compound  space group  method  calculated band gap [eV]  experimental value
rock-salt SrTe  Fm-3m  LDA  1.40  smallest direct gap 3.6 eV (optical spectroscopy)